GGA-PBEsol gives AmI2 in P21/c (remark: doubtful) a lattice parameter along the a axis of 7.236 Å. In experiments on AmI2 (P21/c), a = 7.677, b = 8.311, c = 7.925 Å (diffraction, on the paper's own axes).
HSEsol gives Ti₃SiB in #63 a DOS within ~0.2 eV of E_F of 0.475 states/eV per atom.
PET-OMAD-S (machine-learned potential) gives ordered Ti₃Sc₀.₅In₀.₅N in #123 an arithmetic mean of the Voigt and Reuss shear moduli of 58.70 GPa, an E_Hill of 155.1 GPa, a C11 of 211.8 GPa, a C12 of 115.7 GPa, a C13 of 113.3 GPa and a C33 of 196.2 GPa.
HSE predicts that Ga₅AlAs₄Sb₂ in #156 (+1.2% equibiaxial strain in (0001)) has a calculated VBM–CBM gap of 0.2 eV.